{"compound": "CSi", "space_group": "P4_2/mnm, #136", "method": "GW (G0W0@r2SCAN)", "theoretical bandgap [eV]": 3.29, "experiment": "CSi (4H polytype, P63mc): band gap = 3.26 eV"}
{"compound": "Al5N5O11Re4Zn3 (0001)", "space_group": "R3m, #160", "method": "r2SCAN", "remark": "may be polar", "specific surface energy [J/m2]": 2.22}
{"compound": "S2Si (112)", "space_group": "I-42d, #122", "method": "r2SCAN", "remark": "may be polar", "specific surface energy [J/m2]": 0.32}
{"compound": "BeN2Ti (01-11)", "space_group": "P3m1, #156", "method": "r2SCAN", "remark": "may be polar", "specific surface energy [J/m2]": 1.55}
{"compound": "Ho2LuRu2Si3", "space_group": "Cmcm", "method": "r2SCAN", "volume per atom [Å^3/atom]": 18.6}
{"compound": "LiP4Si3Sn", "space_group": "C2/m, #12", "method": "HSE06", "theoretical minimum direct energy gap [eV]": 1.37}
{"compound": "CsS3Sc2 (0001)", "space_group": "P-3m1, #164", "method": "r2SCAN+rVV10", "vacuum work function [eV]": 2.08}
{"compound": "Ag3Ge3P6Pb2", "space_group": "I-43m, #217", "method": "r2SCAN", "crystal density [g/cc]": 6.30, "formation energy with respect to competing phases [meV atom⁻¹]": 4, "energy of cohesion [eV/atom]": 3.35}